Compound & Space group & Case & Theory & Remark & Result & measured \\
\hline
Au2 K1 P1 & I$\bar{4}$2d & - & vdW-DF-C09 & doubtful: it includes the strain energy of another functional's geometry & heat of formation -0.12 eV atom⁻¹ & - \\
Au2Sn3Pb & P-4m2 & - & hybrid DFT (HSE06) & - & calculated band gap 0.00 eV & - \\
Pt1 Ru3 & I4/mmm & fixed Co$_{3}$Pt cell & DFT (r2SCAN) & - & D(E) averaged from about 0.2 eV below to about 0.2 eV above E$_{F}$ 0.745 states/eV per atom & - \\
Cu1 Mn2 Se4 & C2/m & - & r2SCAN+rVV10 & - & total magnetic moment per atom 1.00 Bohr magnetons per atom & - \\
CmSe$_{2}$ & P4/nmm & - & DFT (r2SCAN) & - & mean atomic volume 23.8 Å³ per atom & - \\
hcp Lu & - & -0.75% uniaxial deformation along [11$\bar{2}$0] & hybrid DFT (HSE06) & without LO-TO splitting & maximum zone-center phonon frequency (no LO-TO splitting) 123 cm-1 & - \\
N3 Nb1 Ta1 V1 & P3m1 & - & DFT (r2SCAN) & - & D(E) averaged from about 0.2 eV below to about 0.2 eV above E$_{F}$ 0.579 states/eV per atom & - \\
C1 O2 & Pbcn & pressurized to 3 GPa & evGW0@r2SCAN & - & calculated band gap 10.97 eV & - \\
α-V2O5 & Pmmn & +4.5% shear strain between [001] and [010] & MS-PBEl & - & hole conductivity effective mass (directional harmonic mean) 2.610 m_0 & - \\
Al6 Zr1 & C2/m & fixed TiAl$_{6}$ cell & hybrid DFT (HSE06) & - & calculated band gap 0.00 eV & - \\
Ni2 Si1 V1 & P2$_{1}$/m & - & DFT (r2SCAN) & - & smallest first-neighbour distance of nickel 2.253 angstrom; longest Ni bond length in the first coordination shell 2.789 angstrom & - \\
Co7 Cu1 Nb1 Ta3 & P3m1 & - & PET-OMat-S (machine-learned potential) & without LO-TO splitting & maximum zone-center phonon frequency (no LO-TO splitting) 356 cm-1 & - \\
2H-TaS$_{2}$ & - & (0001) in-plane biaxial strain of +0.5% & r2SCAN+D3(BJ) & - & mean atomic volume 19.4 Å³ per atom & unstrained TaS2 (P63/mmc): volume = 19.18 Å³/atom (diffraction) \\
Co1 Ga2 Hf1 & Cmcm & - & optB88-vdW & - & D(E) averaged from about 0.2 eV below to about 0.2 eV above E$_{F}$ 0.461 states/eV per atom & - \\
Ag3 As1 K3 Sb1 & R3m & pressurized to 4.5 GPa & HISS & - & calculated band gap 1.64 eV & - \\
Ir2 Mg1 Pb2 & Pmmn & - & r2SCAN+rVV10+SOC & - & mean atomic volume 20.0 Å³ per atom & - \\
La1 Mn2 N1 Si1 & Cmcm & - & MACE-MPA-0 (machine-learned potential) & - & heat of formation -0.79 eV atom⁻¹ & - \\
Co4 Fe4 Ga4 Nb1 Ta3 & P$\bar{4}$3m & pressurized to 4 GPa & PBEsol+DMFT & - & calculated band gap 0.00 eV & - \\
C32H34N2O2Te2 & P-1 & - & MS0 & - & hole conductivity effective mass (directional harmonic mean) 2.867 m_0 & - \\
LiCuGa2Te4 & I-42m & - & PET-OMat-S (machine-learned potential) & without LO-TO splitting & maximum zone-center phonon frequency (no LO-TO splitting) 352 cm-1 & - \\
CaLiGe & P63/mmc & - & PET-OMat-S (machine-learned potential) & without LO-TO splitting & maximum zone-center phonon frequency (no LO-TO splitting) 365 cm-1 & - \\
SO2 & Aea2 & at 3 GPa & r2SCAN+D3(BJ) & - & hole conductivity effective mass (directional harmonic mean) 1.517 m_0 & - \\
Ge1 O6 Si2 Zn1 & P3m1 & - & MACE-MPA-0 (machine-learned potential) & - & heat of formation -1.69 eV atom⁻¹ & - \\
MgVF6 & P4/mmm & P4/mmm order with 67% unlike pairs & DFT (r2SCAN) & - & largest on-site spin moment 0.989 Bohr magnetons; relative energy vs. Fm$\bar{3}$m ordering 27.42 meV/atom & - \\